Computed values

When rhombohedral aluminum fluoride is calculated with PBE, the density is 2.960 g/cm³, the average nearest-neighbour interatomic distance is 1.827 Å, the unit cell dimension a is 5.082 Å, the cell length c is 12.64 Å and the mean Al–neighbor distance (6 nearest neighbors) is 1.827 Å. When AlF3 (R-3c) is measured, the density is 3.07 g/cm³ (288 to 298 K) and a = 4.925, c = 12.448 Å (diffraction).
When AsSSe2Tl3 in Cm is calculated with PBE, the density is 6.692 g/cm³, the average nearest-neighbour interatomic distance is 2.641 Å, the unit cell dimension a is 7.862 Å, the unit-cell parameter b is 10.07 Å, the cell length c is 6.369 Å and the conventional unit-cell parameter β is 120.2 deg.
When GePt3Si2Ti3 in P-62m is calculated with PBEsol, the density is 10.60 g/cm³, the average nearest-neighbour interatomic distance is 2.493 Å, the unit cell dimension a is 6.400 Å, the cell length c is 3.789 Å and the mean Pt–neighbor distance (12 nearest neighbors) is 2.780 Å.
We ran PBE on C6HfNbTa4 in Cmmm and found that its density is 12.93 g/cm³, its average nearest-neighbour interatomic distance is 2.239 Å, its unit cell dimension a is 4.505 Å, its unit-cell parameter b is 13.50 Å, its cell length c is 4.508 Å and its mean Nb–neighbor distance (6 nearest neighbors) is 2.258 Å.
When Ca2H2LiNaO8Si2 in P1 is calculated with PBEsol, the density is 2.750 g/cm³, the average nearest-neighbour interatomic distance is 1.610 Å, the unit cell dimension a is 5.344 Å, the unit-cell parameter b is 5.368 Å, the cell length c is 6.905 Å and the mean Na–neighbor distance (6 nearest neighbors) is 2.438 Å.
We ran PBE on AlN2Sc in P-4m2 and found that its density is 3.296 g/cm³, its average nearest-neighbour interatomic distance is 1.982 Å, its mean Al–neighbor distance (4 nearest neighbors) is 1.946 Å and its mean Sc–neighbor distance (4 nearest neighbors) is 2.088 Å.
When Ga3InSSeTe2 in Cm is calculated with r2SCAN+D3(BJ), the density is 5.106 g/cm³, the average nearest-neighbour interatomic distance is 2.505 Å, the unit cell dimension a is 16.88 Å, the unit-cell parameter b is 3.936 Å, the cell length c is 6.822 Å and the conventional unit-cell parameter β is 97.97 deg.
When Co4Cu5Si3 in P-43m is calculated with PBE, the density is 6.613 g/cm³, the average nearest-neighbour interatomic distance is 2.330 Å, the unit cell dimension a is 5.430 Å, the mean Si–neighbor distance (4 nearest neighbors) is 2.330 Å and the mean Cu–neighbor distance (4 nearest neighbors) is 2.365 Å.
When AsBrCl4Mg4 in Amm2 is calculated with r²SCAN, the density is 2.579 g/cm³, the average nearest-neighbour interatomic distance is 2.505 Å, the unit cell dimension a is 5.241 Å, the unit-cell parameter b is 13.21 Å, the cell length c is 7.326 Å and the mean Cl–neighbor distance (3 nearest neighbors) is 2.533 Å.
When AsP3Ta4 in Cm is calculated with r²SCAN, the density is 11.46 g/cm³, the average nearest-neighbour interatomic distance is 2.537 Å, the unit cell dimension a is 11.97 Å, the unit-cell parameter b is 3.342 Å, the cell length c is 6.735 Å and the conventional unit-cell parameter β is 106.3 deg.
When Sc2YInO6 in R3 is calculated with LDA, the density is 5.333 g/cm³, the average nearest-neighbour interatomic distance is 2.066 Å, the unit cell dimension a is 5.432 Å, the cell length c is 14.24 Å, the mean In–neighbor distance (6 nearest neighbors) is 2.191 Å and the mean Y–neighbor distance (6 nearest neighbors) is 2.257 Å.
We ran PBEsol on Al3As3Ga2InP3 in Cm and found that its density is 4.055 g/cm³, its average nearest-neighbour interatomic distance is 2.399 Å, its unit cell dimension a is 6.896 Å, its unit-cell parameter b is 11.95 Å, its cell length c is 6.883 Å and its conventional unit-cell parameter β is 109.5 deg.
When AlInN2 in P-4m2 is calculated with r²SCAN, the density is 5.514 g/cm³, the average nearest-neighbour interatomic distance is 1.975 Å, the mean Al–neighbor distance (4 nearest neighbors) is 1.920 Å and the mean In–neighbor distance (4 nearest neighbors) is 2.143 Å.
We ran PBE on Hf6O16SiSn in C2/m and found that its density is 8.435 g/cm³, its average nearest-neighbour interatomic distance is 2.010 Å, its unit cell dimension a is 13.50 Å, its unit-cell parameter b is 6.349 Å, its cell length c is 9.555 Å and its conventional unit-cell parameter β is 134.9 deg.
When Br6CsKPb2 in Amm2 is calculated with PBEsol, the density is 4.615 g/cm³, the average nearest-neighbour interatomic distance is 3.084 Å, the unit cell dimension a is 5.898 Å, the unit-cell parameter b is 11.39 Å, the cell length c is 11.42 Å and the mean Cs–neighbor distance (8 nearest neighbors) is 3.818 Å.
When Al3LuO6 in R-3 is calculated with PBE, the density is 5.900 g/cm³, the average nearest-neighbour interatomic distance is 1.919 Å, the unit cell dimension a is 5.016 Å, the cell length c is 27.27 Å and the mean Lu–neighbor distance (6 nearest neighbors) is 2.178 Å.
We ran PBE on C5Ge3 in P-43m and found that its density is 5.564 g/cm³, its average nearest-neighbour interatomic distance is 1.783 Å, its unit cell dimension a is 4.361 Å, its mean C–neighbor distance (4 nearest neighbors) is 1.851 Å and its mean Ge–neighbor distance (4 nearest neighbors) is 1.973 Å.
We ran PBEsol on Fe9GdTh2 in R3m and found that its density is 10.49 g/cm³, its average nearest-neighbour interatomic distance is 2.572 Å, its unit cell dimension a is 5.027 Å, its cell length c is 24.39 Å, its mean Th–neighbor distance (16 nearest neighbors) is 3.060 Å and its mean Gd–neighbor distance (16 nearest neighbors) is 3.020 Å.
When MoSi4W in Cmmm is calculated with PBE, the density is 7.960 g/cm³, the average nearest-neighbour interatomic distance is 2.608 Å, the unit cell dimension a is 4.558 Å, the unit-cell parameter b is 7.871 Å, the cell length c is 4.560 Å and the mean W–neighbor distance (10 nearest neighbors) is 2.627 Å.
When Hf5N6O3Zr in Cm is calculated with PBEsol, the density is 10.57 g/cm³, the average nearest-neighbour interatomic distance is 2.102 Å, the unit cell dimension a is 13.48 Å, the unit-cell parameter b is 3.249 Å, the cell length c is 8.128 Å and the conventional unit-cell parameter β is 99.87 deg.
We ran LDA on InN6Sc4Y in Cmmm and found that its density is 5.517 g/cm³, its average nearest-neighbour interatomic distance is 2.198 Å, its unit cell dimension a is 4.545 Å, its unit-cell parameter b is 13.63 Å, its cell length c is 4.545 Å and its mean Y–neighbor distance (6 nearest neighbors) is 2.294 Å.
When In4AlGaAs4Sb2 in C2 is calculated with PBEsol, the density is 5.381 g/cm³, the average nearest-neighbour interatomic distance is 2.595 Å, the unit cell dimension a is 6.086 Å, the unit-cell parameter b is 18.32 Å, the cell length c is 6.086 Å and the conventional unit-cell parameter β is 90.37 deg.
We ran PBE on ZnCdC2O6 in R-3 and found that its density is 4.547 g/cm³, its average nearest-neighbour interatomic distance is 1.488 Å, its unit cell dimension a is 4.858 Å, its cell length c is 15.96 Å, its mean Cd–neighbor distance (6 nearest neighbors) is 2.346 Å and its mean Zn–neighbor distance (6 nearest neighbors) is 2.138 Å.
We ran PBEsol on LiNa3O12V4 in C2 and found that its density is 2.937 g/cm³, its average nearest-neighbour interatomic distance is 1.802 Å, its unit cell dimension a is 10.47 Å, its unit-cell parameter b is 9.283 Å, its cell length c is 5.850 Å and its conventional unit-cell parameter β is 110.3 deg.
We ran PBEsol on BiIn2P in P4mm and found that its density is 7.641 g/cm³, its average nearest-neighbour interatomic distance is 2.808 Å, its mean Bi–neighbor distance (4 nearest neighbors) is 3.028 Å and its mean P–neighbor distance (4 nearest neighbors) is 2.734 Å.
We ran PBE on Al4As2PSb in Pmm2 and found that its density is 3.503 g/cm³, its average nearest-neighbour interatomic distance is 2.464 Å, its unit cell dimension a is 4.100 Å, its unit-cell parameter b is 8.219 Å, its cell length c is 5.775 Å and its mean Al–neighbor distance (4 nearest neighbors) is 2.513 Å.
When Ge3Sn3Si2 in Cm is calculated with PBEsol, the density is 4.994 g/cm³, the average nearest-neighbour interatomic distance is 2.523 Å, the unit cell dimension a is 13.91 Å, the unit-cell parameter b is 4.196 Å, the cell length c is 7.289 Å and the conventional unit-cell parameter β is 99.98 deg.
When GaIn3O6 in Pm is calculated with PBEsol, the density is 6.787 g/cm³, the average nearest-neighbour interatomic distance is 2.032 Å, the unit cell dimension a is 5.913 Å, the unit-cell parameter b is 3.401 Å, the cell length c is 6.512 Å and the conventional unit-cell parameter β is 107.6 deg.
When As4Be4Ge3P4Si in Cm is calculated with PBE, the density is 3.885 g/cm³, the average nearest-neighbour interatomic distance is 2.256 Å, the unit cell dimension a is 13.02 Å, the unit-cell parameter b is 7.533 Å, the cell length c is 7.515 Å and the conventional unit-cell parameter β is 125.1 deg.
We ran PBE on C4Ge3Sn in Pm and found that its density is 5.805 g/cm³, its average nearest-neighbour interatomic distance is 1.813 Å, its unit cell dimension a is 5.791 Å, its unit-cell parameter b is 3.339 Å, its cell length c is 6.010 Å and its conventional unit-cell parameter β is 108.8 deg.
We ran PBE on Ba3O4Sr in Pm-3m and found that its density is 5.596 g/cm³, its average nearest-neighbour interatomic distance is 2.755 Å, its unit cell dimension a is 5.509 Å, its mean Ba–neighbor distance (6 nearest neighbors) is 2.755 Å and its mean Sr–neighbor distance (6 nearest neighbors) is 2.755 Å.
We ran PBE on ZrOTe in P213 and found that its density is 6.902 g/cm³, its average nearest-neighbour interatomic distance is 2.404 Å, its unit cell dimension a is 6.091 Å and its mean Te–neighbor distance (11 nearest neighbors) is 3.170 Å.